We ran the Hubbard-I limit (on PBEsol, with multiplets scaled to measurement) on EuMoO₄Br (space group C2/m) and found that its mean lanthanide oxidation state in the Hubbard-I limit is 3 and its CT energy (filled bands → 4f) is 2.5 eV.